First-principles data

Formula & Space group & System & Functional & Computed largest energy gap near the Fermi level [eV] & Computed occupied-unoccupied gap [eV] & experiment \\
\hline
Ga4AlP2As3 & P1 & - & HSE06 & 2.066 & 2.066 & - \\
ordered Hf$_{0.75}$Ti$_{0.25}$S$_2$ & R-3m & Nb atom occupying a Hf lattice site ($\mathrm{Nb_{Hf}}$), sublattice concentration 1/12 & HSE06+D3(BJ) & 0.844 & 0.000 & - \\
ordered CdS$_{0.4}$Se$_{0.6}$ & Cm & neutral vacancy on the Se sublattice ($\mathrm{V_{Se}}$) (site 1 of 3), calculated in a cell of 30 atoms & DD-r2SCANH & 1.930 & 1.930 & - \\
Sn$_2$CdMg$_3$O$_6$ & Pm & neutral vacancy on the O sublattice ($\mathrm{V_{O}}$) (site 4 of 6), calculated in a cell of 24 atoms & r2SCAN+D3(BJ) & 0.880 & 0.389 & - \\
BiIn$_2$LaSe$_4$ & P2/m & neutral vacancy on the Se sublattice ($\mathrm{V_{Se}}$) (next to 2 Bi, 3 In and 1 La), calculated in a cell of 32 atoms & HSE06 & 1.004 & 1.004 & - \\
TeSe2 & - & Cl substituting for Se in a sheet, 1 in 24 & LDA & 0.418 & 0.000 & - \\
sodium molybdate (Na$_2$MoO$_4$) & Fddd & - & r2SCAN+rVV10 & 4.541 & 4.541 & Na2MoO4 (Fd-3m): optical gap 4.57 eV (absorption edge from [F(R)hv]^2 plot, UV-Vis diffuse reflectance) \\
Rb2KAu3Bi2 & R-3m & Te_{Bi}, on 1 of 8 sublattice sites & AM05 & 0.341 & 0.000 & - \\
ZnLa$_2$BaO$_5$ & I4/mcm & Sr atom occupying a Ba lattice site ($\mathrm{Sr_{Ba}}$), sublattice concentration 1/4 & HSE06 & 4.700 & 4.700 & ZnLa2BaO5 (I4/mcm): optical gap 4.7 eV (roughly, from a Tauc plot for an indirect gap, at an unstated temperature, by diffuse reflectance, on a powder) \\
Zn4SeTe3 & Pmm2 & In substituting for Zn (next to 4 Te), 1 in 16 & r2SCAN & 1.367 & 0.000 & - \\
argutite (germanium dioxide) & - & - & DD-RSH-CAM & 5.427 & 5.427 & band gap 4.6 eV (rutile, single crystal, spectroscopic ellipsometry) \\
ilmenite-type ZnSnO3 & R-3 & - & r2SCAN0 & 4.509 & 4.509 & band gap 3.7 eV (powder, optical absorption) \\